compound; symmetry; case; functional; result; measured
Cd1 Ge1 Hg1 S4; #7; -; HSE06+D3; magnetic moment per atom 0.00 μ_B/atom; -
Al4 Na1 Pt2; #166; -; PBEsol; "rigidity modulus 36 GPa; tensile modulus 85 GPa"; -
ordered Ge0.125Si0.875; #199; -; r2SCAN+rVV10; "mass per unit volume 2.75 g/cm3; energy above the lowest-energy combination of other phases 3 meV/atom; crystal binding energy relative to isolated atoms 4.72 eV atom⁻¹"; -
Al31 As16 Sb15 Sn2; #1; -; HSEsol; calculated band gap Eg 1.37 eV; -
NaSc6SiBr12; R-3; -; r2SCAN; "rigidity modulus 17 GPa; tensile modulus 40 GPa"; -
Hf3 Nb2 Sb3; #12; -; r2SCAN; calculated band gap Eg 0.00 eV; -
Al4 Ge1 Pd3; #166; -; r2SCAN; calculated band gap Eg 0.00 eV; -
Ca2Cu2Zn; Immm; (310) surface; PBEsol; work function φ 3.19 eV; -
Ba8Ta16O24(PTeO3)(PO4)15; R3; -; r2SCAN; magnetic moment per atom 0.00 μ_B/atom; -
Al4 V1; #8; -; r2SCAN; cell volume per atom 15.5 A^3/atom; -
cadmium hydroxychloride; #166; -; HSE06+D3; cell volume per atom 15.3 A^3/atom; Cd(OH)Cl (P63mc): volume = 14.87 Å³/atom (diffraction)
Ag7 Au1 N16 P8(100) slab; #81; -; r2SCAN; surface formation energy 1.42 J/m²; -
BaZnO2; P3121; -; r2SCAN; "donor level depth EC − ED (hydrogenic model) 40.75 meV; donor Bohr radius 13.0 Å; static relative permittivity εr screening a point charge 13.6"; -
Na16Hg3Te8; I4/mmm; -; r2SCAN+rVV10; "mass per unit volume 4.11 g/cm3; energy above the lowest-energy combination of other phases 40 meV/atom; crystal binding energy relative to isolated atoms 2.44 eV atom⁻¹"; -
1T-chromium disulfide; -; -; r2SCAN+rVV10; "largest atomic magnetic moment 2.43 Bohr magnetons; saturation magnetization 0.48 T; absolute value of the spin polarization at EF 70 %; energetic preference for ferromagnetism over the lowest-lying alternative ordering 45 meV per magnetic atom"; -
TaNi2; I4/mmm; -; PBEsol; calculated band gap Eg 0.00 eV; -